Simulation summary

Mg5Sn2O7 (C2/m)
functional: DFT-PBEsol
average volume per atom: 12.3 Å³ per atom

BiGa3PSb (Imm2)
functional: PET-OMat-S (machine-learned potential)
lowest zone-center optical phonon frequency (negative if imaginary): 42.27 1/cm

Cd4ZnTe5 (Cm), -1.5% biaxial strain in the (001) plane, other dimensions held
functional: MACE-MPA-0 (machine-learned potential)
strain-induced change in total energy: 4.078 meV/atom
average of the two in-plane principal stresses (tension taken as positive): -1.281 GPa

normal spinel magnesium orthostannate
functional: DFT (LDA)
computed bandgap energy: 2.44 eV

CoMnNi2 (Pmmm), +1.5% uniaxial strain parallel to [010]
functional: DFT (r2SCAN)
net magnetic moment μ: 1.70 μB per atom

GeLi8O6 (P6_3cm)
functional: DFT (LDA)
lattice constant a: 5.386 Å
unit cell dimension c: 10.51 Å
density: 2.821 g cm⁻³
average nearest-neighbour interatomic distance: 1.852 Å
experimental value: a = 5.501, c = 10.722 Å (diffraction)

GeTi (F-43m), lattice fixed to that of SnGe
functional: DFT-PBEsol
average nearest-neighbour interatomic distance: 2.647 Å
Ti-site bond length averaged over the 4 nearest neighbours: 2.647 Å

Al6AsP2Sb3 (Cm), +1.6% strain along [001], no Poisson relaxation
functional: PBE+D3(BJ)
computed bandgap energy: 0.30 eV

Al3O6Sc (P-3m1), at 4 gigapascals
functional: DFT (LDA)
electron band mass: 1.84 m₀

ordered Si0.5Sn0.5 (Cm), -0.75% uniaxial strain parallel to [010]
functional: DFT (LDA)
near-Fermi-level density of states (DOS, window half-width ≈ 0.2 eV): 0.066 states/eV per atom
strain-induced change in total energy: 0.476 meV/atom
uniaxial stress (tension positive): -0.744 GPa

tausonite (STO), at 10 gigapascals
functional: DFT-PBEsol
remark: doubtful
mh* (harmonic average over directions): 1.075 m₀

tin(II) sulfide (SnS), atomically thin sheet
functional: hybrid DFT (HSE06)
computed bandgap energy: 1.89 eV

InLi3 (Fm-3m), lattice fixed to that of Li3Hg
functional: revPBE
near-Fermi-level density of states (DOS, window half-width ≈ 0.2 eV): 0.377 states/eV per atom
average Fermi velocity: 8.814 10⁵ m/s
modulus of rigidity (Hill average): 20.45 GPa
E_VRH: 52.17 GPa
C11: 51.27 GPa
C12: 32.57 GPa

GdYSi4 (I-4m2), +1.12% shear strain between [001] and [100]
functional: DFT-PBEsol
near-Fermi-level density of states (DOS, window half-width ≈ 0.2 eV): 0.473 states/eV per atom
electron spin polarization in an energy window around EF: -13.32 %
largest local spin magnetic moment μ_spin: 6.722 μ_B
strain-induced change in total energy: 0.200 meV/atom
shear stress: 0.311 GPa

AlIn2PSb2 (C2/m)
functional: DFT-PBE
heat of formation: 0.03 eV atom⁻¹

Ge7Ni7PtSi (Cm)
functional: DFT-PBE
near-Fermi-level density of states (DOS, window half-width ≈ 0.4 eV): 0.306 states/eV per atom